Relaxed structures from a DFT study of interstitial Mo in Si2CN4 (Aea2)

They can include metastable forms and reference structures, such as a clean host or a free molecule. Learned potentials proposed many of the starting structures, and made any amorphous part.

A periodic cell (C12MoN48Si24, charge -4, net moment 2 μB), relaxed in HSE06:
85
Lattice="10.9346 0 0 5.4673 -6.963 -7.2743 5.4673 6.963 -7.2743" pbc="T T T"
C 11.659 0.039 -14.356
C 15.732 0.142 -14.34
C 13.652 0.07 -12.351
N 13.802 -1.161 -11.868
C 19.157 0.05 -11.883
N 19.408 -1.122 -11.844
N 18.911 1.222 -11.829
N 13.514 1.143 -11.613
Si 7.66 -4.266 -9.738
Si 13.134 -4.119 -9.693
Si 10.383 -2.859 -9.671
Si 15.883 -2.837 -9.686
Si 11.464 2.808 -9.67
Si 16.917 2.836 -9.687
Si 8.706 4.22 -9.66
Si 14.208 4.159 -9.688
C 16.387 0 -9.488
N 16.521 1.193 -9.481
N 10.676 -1.196 -9.429
N 16.278 -1.194 -9.428
C 10.912 -0.018 -9.43
N 11.12 1.162 -9.359
N 11.631 -3.775 -8.928
N 17.087 -3.817 -8.945
N 8.88 -3.274 -8.94
N 14.355 -3.164 -8.927
N 7.508 3.135 -8.949
N 12.981 3.213 -8.928
N 10.232 3.759 -8.943
N 15.718 3.81 -8.931
Si 5.949 -4.293 -7.263
Si 11.409 -4.257 -7.256
Si 8.677 -2.933 -7.266
Si 14.188 -2.816 -7.25
Si 7.66 2.751 -7.271
Si 13.177 2.901 -7.251
Si 10.368 4.21 -7.27
Si 16.003 4.278 -7.256
N 5.418 -5.868 -7.055
N 11.145 -5.861 -7.071
C 8.127 -0.102 -7.093
N 7.978 1.086 -7.099
N 5.827 5.722 -7.058
Mo 8.241 6.48 -7.098
N 8.267 -1.291 -7.046
N 13.857 -1.144 -7.023
C 13.705 0.05 -7.036
N 13.557 1.243 -7.004
N 10.562 5.815 -7.004
N 7.479 -3.878 -6.499
N 12.935 -3.746 -6.511
N 10.213 -3.186 -6.52
N 15.7 -3.2 -6.514
N 6.133 3.069 -6.522
N 11.65 3.25 -6.533
N 8.906 3.618 -6.486
N 14.411 3.881 -6.53
Si 10.365 -2.802 -4.857
Si 11.458 2.879 -4.87
Si 7.679 -4.274 -4.808
Si 13.114 -4.102 -4.841
Si 4.936 -2.86 -4.837
Si 5.999 2.798 -4.836
Si 8.698 4.224 -4.847
Si 14.215 4.19 -4.849
C 10.913 0.035 -4.684
N 11.078 1.22 -4.721
N 5.323 -1.214 -4.614
N 10.725 -1.152 -4.632
C 5.478 -0.026 -4.586
N 5.661 1.158 -4.527
N 6.145 -3.81 -4.07
N 11.604 -3.735 -4.084
N 3.41 -3.163 -4.084
N 8.862 -3.151 -4.092
N 7.499 3.184 -4.088
N 12.952 3.278 -4.112
N 4.771 3.76 -4.082
N 10.223 3.778 -4.082
N 2.528 1.077 -2.617
C 8.227 0.024 -2.183
N 8.072 1.21 -2.214
N 8.385 -1.165 -2.144
N 2.867 -1.187 -2.032
C 2.694 0.1 -1.782

A periodic cell (C12MoN48Si24, charge +4, net moment 2 μB), relaxed in HSE06 with forces of up to 0.12 eV/Å left:
85
Lattice="10.9346 0 0 5.4673 -6.963 -7.2743 5.4673 6.963 -7.2743" pbc="T T T"
C 10.986 0.054 -14.482
C 16.067 -0.007 -14.354
N 13.54 -1.311 -12.443
C 13.487 -0.101 -12.102
N 19.398 -1.098 -11.933
C 19.232 0.087 -11.856
N 13.416 1.049 -11.88
N 19.075 1.272 -11.74
Si 7.682 -4.03 -9.73
Si 10.475 -2.815 -9.658
Si 15.883 -2.728 -9.672
Si 11.491 2.785 -9.693
Si 16.973 2.86 -9.692
Si 14.199 4.124 -9.714
Si 8.815 4.21 -9.727
Si 13.196 -4.186 -9.634
N 16.192 -1.078 -9.47
N 10.849 -1.198 -9.361
C 10.942 -0.003 -9.404
C 16.513 0.072 -9.422
N 11.029 1.197 -9.399
N 16.845 1.229 -9.323
N 10.305 3.846 -8.969
N 15.723 3.762 -8.958
N 11.659 -3.845 -8.925
N 17.129 -3.691 -8.943
N 8.956 -3.242 -8.929
N 14.384 -3.142 -8.93
N 13.009 3.142 -8.948
N 7.552 3.374 -8.816
Si 11.523 -4.195 -7.255
Si 5.988 -4.061 -7.281
Si 14.202 -2.766 -7.253
Si 7.709 2.56 -7.284
Si 13.192 2.835 -7.267
Si 10.456 4.154 -7.299
Si 15.878 4.173 -7.325
N 5.502 -5.738 -7.152
Si 8.78 -2.967 -7.249
Mo 7.749 5.181 -7.22
N 5.676 5.778 -7.233
N 10.041 5.834 -7.079
N 11.094 -5.9 -7.041
N 13.805 -1.155 -6.971
C 8.179 -0.195 -7.003
C 13.65 0.034 -6.971
N 7.998 1 -7.014
N 8.347 -1.362 -6.939
N 13.49 1.226 -6.911
N 7.535 -3.941 -6.529
N 13.026 -3.819 -6.513
N 10.279 -3.296 -6.488
N 15.741 -3.11 -6.506
N 11.699 3.341 -6.508
N 6.348 3.415 -6.517
N 8.924 3.621 -6.517
N 14.431 3.835 -6.525
N 5.602 1.257 -4.875
Si 7.672 -4.17 -4.831
Si 13.191 -4.101 -4.825
Si 10.435 -2.793 -4.842
Si 5.002 -2.739 -4.837
Si 6.029 2.874 -4.821
Si 11.508 2.876 -4.847
Si 8.757 4.045 -4.788
Si 14.262 4.23 -4.844
N 10.715 -1.129 -4.663
C 5.503 0.066 -4.723
C 10.911 0.057 -4.683
N 11.098 1.25 -4.66
N 5.397 -1.117 -4.542
N 6.172 -3.791 -4.096
N 11.69 -3.706 -4.062
N 8.926 -3.256 -4.102
N 3.453 -3.056 -4.103
N 13.017 3.275 -4.111
N 4.835 3.844 -4.079
N 10.28 3.871 -4.088
N 7.547 3.138 -4.044
N 2.502 1.202 -2.324
C 8.254 -0.025 -2.165
C 2.645 0.054 -2.175
N 8.386 -1.218 -2.149
N 8.135 1.167 -2.111
N 2.732 -1.168 -1.897

A periodic cell (C12MoN48Si24, charge +4, net moment 2 μB), relaxed in DD-RSH-CAM:
85
Lattice="10.9346 0 0 5.4673 -6.963 -7.2743 5.4673 6.963 -7.2743" pbc="T T T"
C 11.012 0.051 -14.477
C 16.089 -0.009 -14.372
N 13.571 -1.282 -12.459
C 13.502 -0.072 -12.132
N 19.412 -1.104 -11.939
C 19.212 0.07 -11.881
N 13.412 1.071 -11.934
N 19.021 1.245 -11.792
Si 7.68 -4.038 -9.714
Si 10.465 -2.813 -9.657
Si 15.882 -2.735 -9.668
Si 11.496 2.791 -9.688
Si 16.958 2.857 -9.681
Si 14.202 4.139 -9.694
Si 8.805 4.187 -9.71
Si 13.189 -4.173 -9.628
N 16.183 -1.081 -9.495
N 10.805 -1.186 -9.402
C 10.95 -0.003 -9.441
C 16.493 0.066 -9.448
N 11.093 1.184 -9.443
N 16.811 1.22 -9.361
N 11.664 -3.81 -8.91
N 17.133 -3.68 -8.929
N 8.959 -3.259 -8.915
N 14.394 -3.162 -8.914
N 12.994 3.183 -8.928
N 10.284 3.805 -8.945
N 15.717 3.755 -8.932
N 7.536 3.372 -8.797
Si 11.51 -4.182 -7.25
Si 5.991 -4.054 -7.272
Si 7.705 2.568 -7.268
Si 13.19 2.831 -7.259
Si 10.463 4.146 -7.286
Si 15.876 4.168 -7.304
N 5.568 -5.751 -7.155
Si 8.783 -2.95 -7.244
Si 14.198 -2.773 -7.246
Mo 7.75 5.173 -7.214
N 5.677 5.775 -7.223
N 11.076 -5.894 -7.075
N 10.086 5.826 -7.086
N 8.398 -1.329 -6.983
N 13.838 -1.149 -6.998
C 8.2 -0.175 -7.034
C 13.662 0.03 -7.005
N 7.995 1.008 -7.041
N 13.484 1.212 -6.962
N 7.522 -3.878 -6.512
N 13.003 -3.795 -6.498
N 10.268 -3.298 -6.471
N 15.723 -3.143 -6.49
N 11.695 3.321 -6.492
N 6.346 3.411 -6.5
N 8.916 3.638 -6.509
N 14.433 3.813 -6.504
Si 7.675 -4.138 -4.826
Si 13.179 -4.11 -4.82
Si 10.435 -2.795 -4.829
Si 4.988 -2.749 -4.83
N 5.657 1.24 -4.842
Si 6.033 2.868 -4.805
Si 11.505 2.859 -4.833
Si 8.754 4.065 -4.781
Si 14.256 4.219 -4.83
N 10.714 -1.13 -4.672
C 10.921 0.046 -4.684
C 5.502 0.06 -4.722
N 11.121 1.229 -4.657
N 5.341 -1.114 -4.574
N 6.184 -3.759 -4.079
N 8.931 -3.251 -4.078
N 3.456 -3.096 -4.078
N 13.007 3.273 -4.091
N 4.821 3.812 -4.067
N 10.266 3.842 -4.077
N 11.692 -3.697 -4.044
N 7.538 3.178 -4.029
N 2.487 1.185 -2.299
N 8.428 -1.193 -2.163
C 2.646 0.047 -2.158
C 8.252 -0.013 -2.185
N 8.086 1.166 -2.145
N 2.747 -1.172 -1.88

A periodic cell (C12MoN48Si24, charge +3, net moment 3 μB), relaxed in DD-RSH-CAM with forces of up to 0.11 eV/Å left:
85
Lattice="10.9346 0 0 5.4673 -6.963 -7.2743 5.4673 6.963 -7.2743" pbc="T T T"
C 11.065 -0.057 -14.358
C 16.212 0.047 -14.344
N 13.667 -1.214 -12.162
N 19.348 -1.141 -11.889
C 13.589 -0.01 -11.892
C 19.15 0.035 -11.911
N 18.957 1.21 -11.907
N 13.478 1.15 -11.805
Si 7.653 -4.116 -9.716
Si 10.396 -2.82 -9.676
Si 15.862 -2.827 -9.668
Si 11.465 2.789 -9.663
Si 16.908 2.783 -9.703
Si 8.705 4.078 -9.683
Si 14.2 4.155 -9.663
Si 13.134 -4.171 -9.639
N 16.239 -1.205 -9.486
C 16.405 -0.025 -9.492
N 16.564 1.155 -9.469
N 10.701 -1.183 -9.429
C 10.903 -0.008 -9.437
N 11.109 1.167 -9.408
N 11.621 -3.77 -8.914
N 17.089 -3.809 -8.924
N 8.896 -3.268 -8.915
N 14.355 -3.183 -8.92
N 7.489 3.129 -8.913
N 12.963 3.211 -8.918
N 15.709 3.743 -8.921
N 10.226 3.774 -8.926
Si 11.477 -4.095 -7.251
Si 8.718 -2.876 -7.253
Si 14.194 -2.772 -7.254
Si 7.628 2.665 -7.271
Si 13.156 2.849 -7.255
Si 15.912 4.078 -7.263
Si 10.41 4.151 -7.282
Si 5.98 -4.128 -7.249
N 5.657 -5.848 -7.058
N 5.77 5.678 -7.066
N 10.209 5.883 -7.053
N 11.143 -5.822 -7.046
N 8.33 -1.248 -7.026
N 13.908 -1.125 -7.033
C 8.239 -0.067 -7.013
C 13.68 0.047 -7.023
N 8.158 1.13 -6.952
N 13.454 1.22 -6.969
Mo 8.026 5.757 -7.043
N 7.5 -3.852 -6.486
N 12.963 -3.728 -6.498
N 10.211 -3.243 -6.483
N 15.688 -3.226 -6.486
N 6.16 3.092 -6.489
N 11.64 3.308 -6.494
N 8.798 3.839 -6.54
N 14.387 3.836 -6.513
Si 7.653 -4.108 -4.793
Si 13.124 -4.125 -4.834
Si 4.934 -2.825 -4.817
Si 10.397 -2.794 -4.826
Si 5.962 2.765 -4.801
Si 11.464 2.838 -4.84
Si 8.695 4.07 -4.764
Si 14.212 4.19 -4.832
N 10.725 -1.148 -4.65
C 10.922 0.027 -4.68
N 11.121 1.206 -4.668
N 5.322 -1.211 -4.575
C 5.458 -0.028 -4.583
N 5.586 1.156 -4.531
N 6.143 -3.803 -4.062
N 11.623 -3.747 -4.075
N 3.41 -3.165 -4.069
N 8.893 -3.194 -4.061
N 12.963 3.236 -4.09
N 4.77 3.775 -4.074
N 10.213 3.772 -4.078
N 7.482 3.148 -4.047
N 2.514 1.119 -2.337
C 2.659 -0.038 -2.243
N 8.436 -1.173 -2.124
C 8.222 -0.001 -2.145
N 8.015 1.172 -2.099
N 2.763 -1.238 -1.942

A periodic cell (C12MoN48Si24, charge +2, net moment 2 μB), relaxed in DD-RSH-CAM with forces of up to 0.10 eV/Å left:
85
Lattice="10.9346 0 0 5.4673 -6.963 -7.2743 5.4673 6.963 -7.2743" pbc="T T T"
C 11.051 -0.032 -14.337
C 16.239 0.05 -14.328
N 13.696 -1.208 -12.1
C 13.573 0.001 -11.964
N 19.345 -1.138 -11.873
C 19.131 0.035 -11.894
N 18.92 1.206 -11.886
N 13.458 1.169 -11.809
Si 7.642 -4.117 -9.695
Si 10.383 -2.811 -9.668
Si 15.844 -2.817 -9.662
Si 11.45 2.805 -9.658
Si 16.901 2.797 -9.683
Si 8.691 4.108 -9.661
Si 14.187 4.16 -9.656
Si 13.118 -4.158 -9.639
N 16.183 -1.185 -9.478
C 16.372 -0.008 -9.483
N 16.553 1.168 -9.454
N 10.701 -1.174 -9.428
C 10.901 0.001 -9.441
N 11.101 1.177 -9.415
N 11.61 -3.757 -8.904
N 17.077 -3.777 -8.912
N 8.884 -3.244 -8.907
N 14.342 -3.185 -8.905
N 7.48 3.139 -8.911
N 12.949 3.222 -8.908
N 10.214 3.778 -8.917
N 15.696 3.76 -8.909
Si 7.628 2.712 -7.257
Si 15.907 4.112 -7.25
Si 10.373 4.156 -7.267
Si 5.964 -4.118 -7.241
Si 11.465 -4.099 -7.241
Si 8.705 -2.858 -7.243
Si 14.175 -2.768 -7.241
Si 13.141 2.867 -7.242
N 5.626 -5.818 -7.052
N 11.154 -5.808 -7.04
N 8.339 -1.228 -7.017
N 13.858 -1.123 -7.025
C 8.211 -0.048 -7.012
C 13.661 0.055 -7.022
N 8.091 1.141 -6.959
N 13.465 1.233 -6.975
N 5.722 5.708 -7.045
Mo 8.056 5.839 -7.033
N 10.264 5.886 -7.032
N 7.481 -3.822 -6.483
N 12.95 -3.725 -6.481
N 10.202 -3.236 -6.476
N 15.675 -3.2 -6.475
N 6.145 3.115 -6.48
N 11.626 3.308 -6.484
N 8.811 3.808 -6.511
N 14.378 3.845 -6.502
Si 7.645 -4.123 -4.794
Si 13.109 -4.121 -4.815
Si 4.912 -2.819 -4.8
Si 10.38 -2.795 -4.817
Si 5.961 2.779 -4.797
Si 11.45 2.845 -4.829
Si 8.685 4.091 -4.779
Si 14.198 4.189 -4.821
C 10.913 0.028 -4.671
N 11.116 1.205 -4.658
N 10.713 -1.147 -4.645
C 5.437 -0.018 -4.574
N 5.255 -1.194 -4.542
N 5.611 1.159 -4.549
N 6.135 -3.783 -4.055
N 11.606 -3.743 -4.062
N 3.398 -3.176 -4.051
N 8.878 -3.186 -4.053
N 12.95 3.242 -4.075
N 4.757 3.771 -4.064
N 10.199 3.769 -4.063
N 7.47 3.17 -4.038
N 2.497 1.147 -2.284
C 2.651 -0.019 -2.207
N 8.425 -1.164 -2.116
C 8.205 0.007 -2.148
N 7.99 1.178 -2.118
N 2.777 -1.219 -1.993

A periodic cell (C12MoN48Si24, charge +1, net moment 1 μB), relaxed in DD-RSH-CAM with forces of up to 0.14 eV/Å left:
85
Lattice="10.9346 0 0 5.4673 -6.963 -7.2743 5.4673 6.963 -7.2743" pbc="T T T"
C 11.52 0.016 -14.332
C 16.206 0.05 -14.309
C 13.476 0.035 -12.354
N 13.667 -1.236 -12.214
N 19.348 -1.104 -11.875
C 19.155 0.074 -11.891
N 18.955 1.248 -11.861
N 13.458 1.117 -11.756
Si 7.634 -4.108 -9.701
Si 10.386 -2.81 -9.656
Si 15.849 -2.82 -9.657
Si 11.452 2.809 -9.651
Si 16.898 2.806 -9.684
Si 14.185 4.152 -9.669
Si 13.123 -4.156 -9.632
Si 8.693 4.137 -9.631
N 16.21 -1.185 -9.475
C 16.375 -0.005 -9.495
N 16.548 1.174 -9.476
N 10.693 -1.167 -9.416
C 10.89 0.01 -9.414
N 11.074 1.188 -9.36
N 11.613 -3.759 -8.895
N 17.075 -3.788 -8.923
N 8.887 -3.259 -8.907
N 14.341 -3.175 -8.901
N 7.479 3.147 -8.905
N 12.951 3.227 -8.899
N 10.22 3.803 -8.907
N 15.697 3.769 -8.907
Si 7.631 2.686 -7.253
Si 5.941 -4.238 -7.245
Si 11.463 -4.108 -7.229
Si 8.677 -2.905 -7.235
Si 14.199 -2.771 -7.232
Si 13.148 2.882 -7.235
Si 15.933 4.128 -7.243
Si 10.357 4.169 -7.248
N 5.45 -5.856 -7.142
N 11.159 -5.816 -7.024
N 8.306 -1.271 -7.022
N 13.905 -1.108 -7.025
C 8.179 -0.094 -7.041
C 13.678 0.064 -7.015
N 8.058 1.096 -7.013
N 13.452 1.24 -6.959
N 5.839 5.676 -7.03
N 10.217 5.898 -7.012
Mo 7.801 5.923 -6.874
N 7.466 -3.859 -6.49
N 12.945 -3.699 -6.472
N 10.194 -3.242 -6.478
N 15.685 -3.219 -6.472
N 6.141 3.074 -6.477
N 11.634 3.336 -6.482
N 8.83 3.723 -6.507
N 14.388 3.866 -6.501
Si 7.643 -4.216 -4.807
Si 13.12 -4.082 -4.804
Si 4.936 -2.826 -4.809
Si 10.359 -2.798 -4.82
Si 5.955 2.779 -4.787
Si 11.454 2.86 -4.833
Si 8.683 4.071 -4.797
Si 14.204 4.219 -4.823
N 10.688 -1.138 -4.658
C 10.902 0.036 -4.684
N 11.12 1.212 -4.678
N 5.32 -1.196 -4.591
C 5.454 -0.015 -4.564
N 5.581 1.17 -4.479
N 11.611 -3.715 -4.058
N 8.866 -3.212 -4.061
N 12.953 3.266 -4.08
N 4.758 3.791 -4.058
N 10.197 3.773 -4.065
N 6.134 -3.799 -4.047
N 3.396 -3.104 -4.034
N 7.469 3.163 -4.034
N 2.512 1.144 -2.353
C 8.209 0.006 -2.153
N 8.415 -1.168 -2.144
C 2.649 0.001 -2.136
N 7.991 1.177 -2.124
N 2.771 -1.187 -1.8

A periodic cell (C12MoN48Si24, charge -1, net moment 1 μB), relaxed in DD-RSH-CAM with forces of up to 0.14 eV/Å left:
85
Lattice="10.9346 0 0 5.4673 -6.963 -7.2743 5.4673 6.963 -7.2743" pbc="T T T"
C 11.56 -0.03 -14.364
C 16.254 0.044 -14.336
C 13.569 0.108 -12.5
N 13.705 -1.157 -12.195
N 19.345 -1.132 -11.881
C 19.154 0.046 -11.908
N 18.948 1.221 -11.889
N 13.509 1.161 -11.808
Si 7.665 -4.244 -9.677
Si 13.14 -4.134 -9.68
Si 10.388 -2.822 -9.682
Si 15.874 -2.824 -9.684
Si 11.468 2.812 -9.687
Si 16.915 2.813 -9.697
Si 14.206 4.156 -9.687
Si 8.692 4.205 -9.646
N 10.734 -1.176 -9.465
N 16.212 -1.18 -9.476
C 10.929 0.001 -9.467
C 16.373 0 -9.512
N 16.545 1.179 -9.5
N 11.108 1.18 -9.412
N 11.633 -3.758 -8.922
N 17.08 -3.783 -8.942
N 8.893 -3.23 -8.94
N 14.356 -3.174 -8.926
N 7.5 3.129 -8.943
N 12.965 3.23 -8.92
N 10.236 3.779 -8.938
N 15.707 3.769 -8.922
Si 5.972 -4.265 -7.274
Si 11.476 -4.123 -7.256
Si 8.703 -2.886 -7.275
Si 14.219 -2.789 -7.253
Si 7.639 2.721 -7.281
Si 13.16 2.879 -7.253
Si 10.375 4.159 -7.284
Si 15.956 4.176 -7.255
N 5.51 -5.871 -7.103
N 11.201 -5.814 -7.05
C 8.234 -0.057 -7.058
N 8.394 -1.231 -7.047
N 13.909 -1.122 -7.049
C 13.69 0.051 -7.047
N 8.087 1.129 -7.022
N 13.468 1.227 -7.005
N 5.811 5.669 -7.041
Mo 7.943 5.938 -7.025
N 10.347 5.871 -7.03
N 7.479 -3.799 -6.517
N 12.962 -3.711 -6.495
N 10.216 -3.239 -6.501
N 15.7 -3.233 -6.5
N 6.138 3.063 -6.509
N 11.641 3.306 -6.5
N 8.83 3.774 -6.548
N 14.396 3.849 -6.514
Si 7.676 -4.204 -4.846
Si 13.14 -4.095 -4.823
Si 4.942 -2.833 -4.837
Si 10.382 -2.798 -4.842
Si 5.987 2.786 -4.819
Si 11.461 2.865 -4.834
Si 8.683 4.197 -4.831
Si 14.2 4.177 -4.827
N 10.733 -1.143 -4.684
C 10.914 0.037 -4.698
N 11.079 1.219 -4.697
N 5.309 -1.192 -4.63
C 5.478 -0.015 -4.591
N 5.663 1.161 -4.513
N 6.161 -3.778 -4.074
N 11.626 -3.727 -4.08
N 8.884 -3.175 -4.083
N 3.417 -3.133 -4.056
N 7.492 3.208 -4.073
N 12.962 3.228 -4.078
N 4.769 3.767 -4.082
N 10.203 3.8 -4.095
N 2.541 1.107 -2.278
N 8.413 -1.161 -2.157
C 8.226 0.017 -2.193
N 8.024 1.191 -2.195
N 2.791 -1.214 -1.846
C 2.629 0.059 -1.582

A periodic cell (C12MoN48Si24, charge -2, net moment 2 μB), relaxed in DD-RSH-CAM with forces of up to 0.11 eV/Å left:
85
Lattice="10.9346 0 0 5.4673 -6.963 -7.2743 5.4673 6.963 -7.2743" pbc="T T T"
C 11.456 0.09 -14.36
C 16.27 0.032 -14.343
C 13.532 0.05 -12.413
N 13.74 -1.197 -12.015
N 19.362 -1.131 -11.867
C 19.15 0.043 -11.908
N 18.92 1.212 -11.899
N 13.519 1.122 -11.695
Si 7.673 -4.277 -9.699
Si 13.156 -4.13 -9.681
Si 10.392 -2.832 -9.67
Si 15.892 -2.827 -9.69
Si 11.481 2.811 -9.679
Si 16.93 2.816 -9.689
Si 14.222 4.154 -9.696
Si 8.7 4.198 -9.65
N 16.244 -1.181 -9.472
C 16.377 0.002 -9.517
N 16.528 1.184 -9.509
N 10.703 -1.177 -9.436
C 10.926 -0.004 -9.447
N 11.125 1.172 -9.393
N 11.648 -3.756 -8.916
N 17.101 -3.782 -8.937
N 8.905 -3.274 -8.932
N 14.374 -3.176 -8.919
N 7.52 3.102 -8.94
N 12.984 3.238 -8.92
N 10.247 3.769 -8.934
N 15.726 3.787 -8.924
Si 5.947 -4.229 -7.265
Si 11.489 -4.136 -7.253
Si 8.695 -2.926 -7.268
Si 14.224 -2.768 -7.255
Si 7.665 2.723 -7.269
Si 13.182 2.907 -7.252
Si 10.363 4.143 -7.275
Si 15.976 4.227 -7.257
N 5.329 -5.789 -7.09
N 11.237 -5.827 -7.054
N 13.881 -1.106 -7.066
C 8.165 -0.101 -7.066
C 13.688 0.073 -7.053
N 5.746 5.758 -7.058
N 8.368 -1.273 -7.044
N 7.961 1.073 -7.046
N 13.492 1.252 -7.002
N 10.337 5.874 -7.046
Mo 7.818 6.185 -7.047
N 7.483 -3.856 -6.505
N 12.972 -3.7 -6.494
N 10.221 -3.257 -6.501
N 15.718 -3.15 -6.499
N 6.169 3.126 -6.505
N 11.675 3.337 -6.502
N 8.915 3.633 -6.499
N 14.417 3.874 -6.513
Si 7.684 -4.27 -4.821
Si 13.151 -4.095 -4.824
Si 4.957 -2.826 -4.82
Si 10.386 -2.81 -4.843
N 11.105 1.206 -4.766
Si 6.001 2.806 -4.825
Si 11.474 2.865 -4.849
Si 8.694 4.191 -4.835
Si 14.215 4.181 -4.824
N 10.724 -1.15 -4.699
C 10.925 0.028 -4.734
N 5.32 -1.186 -4.575
C 5.468 -0.005 -4.59
N 5.636 1.175 -4.57
N 6.17 -3.785 -4.068
N 11.638 -3.724 -4.077
N 3.44 -3.17 -4.062
N 8.89 -3.191 -4.087
N 7.505 3.17 -4.072
N 12.972 3.235 -4.088
N 4.781 3.774 -4.072
N 10.224 3.769 -4.085
N 2.536 1.063 -2.451
N 8.43 -1.158 -2.174
C 8.235 0.018 -2.191
N 8.022 1.19 -2.177
N 2.802 -1.236 -1.949
C 2.582 0.037 -1.68

A periodic cell (C12MoN48Si24, charge -3, net moment 1 μB), relaxed in DD-RSH-CAM with forces of up to 0.16 eV/Å left:
85
Lattice="10.9346 0 0 5.4673 -6.963 -7.2743 5.4673 6.963 -7.2743" pbc="T T T"
C 10.91 0.036 -14.356
C 16.413 0.015 -14.338
N 13.693 -1.192 -11.882
N 19.265 -1.155 -11.899
C 13.598 0.001 -11.93
C 19.113 0.032 -11.911
N 13.488 1.183 -11.937
N 18.955 1.216 -11.886
Si 13.158 -4.27 -9.698
Si 7.657 -4.152 -9.696
Si 10.408 -2.851 -9.688
Si 15.851 -2.788 -9.682
Si 11.478 2.799 -9.7
Si 16.954 2.848 -9.7
Si 8.752 4.14 -9.684
Si 14.188 4.162 -9.686
N 10.791 -1.212 -9.455
C 10.933 -0.029 -9.477
C 16.371 0.023 -9.476
N 11.092 1.154 -9.477
N 16.605 1.188 -9.546
N 16.114 -1.139 -9.384
N 11.656 -3.799 -8.942
N 17.099 -3.721 -8.933
N 14.363 -3.258 -8.933
N 8.914 -3.25 -8.934
N 7.539 3.149 -8.921
N 12.984 3.135 -8.928
N 15.712 3.748 -8.923
N 10.256 3.754 -8.927
Si 5.998 -4.096 -7.254
Si 11.471 -4.119 -7.251
Si 14.215 -2.813 -7.269
Si 8.729 -2.726 -7.269
N 8.371 -1.109 -7.274
Si 10.404 4.152 -7.264
Si 15.867 4.167 -7.269
Si 7.675 2.735 -7.221
Si 13.124 2.817 -7.246
N 5.634 -5.749 -7.065
N 13.826 -1.173 -7.125
C 13.639 0 -7.057
N 11.157 -5.775 -7.021
N 13.438 1.174 -6.987
N 10.72 5.807 -7.049
N 16.198 5.821 -7.043
N 8.003 1.164 -6.722
N 7.512 -3.747 -6.515
N 12.988 -3.746 -6.501
N 10.25 -3.172 -6.514
N 15.716 -3.147 -6.501
C 8.218 -0.126 -6.481
N 6.166 3.247 -6.514
N 11.625 3.222 -6.495
N 8.897 3.787 -6.516
N 14.36 3.77 -6.498
Si 5.923 2.764 -4.864
Si 8.718 4.17 -4.852
Si 7.684 -4.107 -4.845
Si 13.175 -4.07 -4.82
Si 10.412 -2.669 -4.843
Si 5.051 -2.627 -4.832
Si 11.358 2.774 -4.831
Si 14.164 4.147 -4.829
N 5.552 -1.101 -4.68
N 10.783 -1.055 -4.667
C 10.186 0.083 -4.659
C 6.119 0.074 -4.648
Mo 8.192 0.806 -4.612
N 5.445 1.205 -4.633
N 10.61 1.311 -4.639
N 6.174 -3.788 -4.084
N 11.665 -3.671 -4.077
N 8.926 -3.214 -4.08
N 3.49 -3.135 -4.084
N 7.542 3.102 -4.137
N 12.925 3.177 -4.092
N 4.76 3.817 -4.093
N 10.244 3.916 -4.093
C 8.232 -0.209 -2.781
N 8.058 1.072 -2.476
C 2.696 -0.018 -2.201
N 2.456 1.149 -2.198
N 2.921 -1.188 -2.126
N 8.364 -1.22 -2.028

A periodic cell (C12MoN48Si24, charge +6), relaxed in DD-RSH-CAM:
85
Lattice="10.9346 0 0 5.4673 -6.963 -7.2743 5.4673 6.963 -7.2743" pbc="T T T"
C 16.32 0.02 -14.316
C 11.361 -0.136 -14.129
N 13.453 -1.047 -12.084
C 13.479 0.155 -11.964
C 19.058 -0.025 -11.896
N 18.866 1.141 -11.941
N 19.247 -1.204 -11.811
N 13.564 1.318 -11.796
N 16.25 -1.222 -9.75
Si 7.68 -4.238 -9.66
Si 13.082 -3.968 -9.723
Si 10.36 -2.757 -9.669
Si 16.864 2.756 -9.7
Si 8.685 4.078 -9.672
Si 14.219 4.243 -9.691
Si 15.875 -2.822 -9.627
C 16.334 -0.033 -9.606
Si 11.45 2.845 -9.644
N 10.709 -1.141 -9.436
C 10.958 0.031 -9.433
N 16.428 1.142 -9.426
N 11.207 1.196 -9.379
N 11.607 -3.757 -8.962
N 17.067 -3.841 -8.927
N 8.861 -3.216 -8.925
N 14.343 -3.162 -8.938
N 7.471 3.016 -8.935
N 12.963 3.373 -8.925
N 10.175 3.74 -8.858
N 15.732 3.863 -8.917
Si 11.463 -4.16 -7.281
Si 8.721 -2.898 -7.266
Si 7.664 2.637 -7.33
Si 13.176 2.879 -7.3
Si 5.983 -4.16 -7.241
Si 14.159 -2.774 -7.241
Si 10.375 4.223 -7.232
Si 15.916 4.152 -7.247
N 11.158 -5.803 -7.129
N 13.91 -1.105 -7.077
C 13.684 0.064 -7.059
N 5.838 -5.953 -6.997
N 8.465 -1.138 -7.007
N 13.451 1.245 -6.979
N 10.543 5.83 -6.923
C 8.395 -0.007 -6.799
N 5.989 5.553 -6.683
N 7.455 -3.727 -6.478
N 12.928 -3.723 -6.507
N 15.644 -3.304 -6.504
N 10.207 -3.244 -6.517
N 8.343 1.237 -6.52
N 11.639 3.261 -6.509
N 14.412 3.841 -6.509
N 6.232 3.187 -6.422
N 8.721 3.734 -6.442
Si 7.343 4.683 -5.685
Si 13.103 -4.185 -4.85
Si 10.399 -2.919 -4.861
Si 11.681 2.694 -4.931
Si 7.639 -4.041 -4.786
Si 4.865 -2.911 -4.826
C 10.852 -0.06 -4.796
N 10.756 1.193 -4.777
Mo 9.016 2.385 -4.802
Si 5.792 2.666 -4.784
Si 14.191 4.192 -4.826
N 5.157 -1.248 -4.681
N 10.821 -1.209 -4.748
C 5.367 -0.099 -4.632
N 5.619 1.08 -4.557
N 7.387 3.316 -4.214
N 11.597 -3.805 -4.07
N 3.387 -3.274 -4.051
N 8.884 -3.061 -4.081
N 13.041 3.094 -4.08
N 10.225 3.421 -4.072
N 4.757 3.791 -4.074
N 6.134 -3.743 -4.04
N 8.289 1.424 -3.053
C 8.432 0.212 -2.682
N 8.551 -0.908 -2.396
C 2.645 -0.1 -2.166
N 2.496 1.086 -2.177
N 2.755 -1.288 -2.101
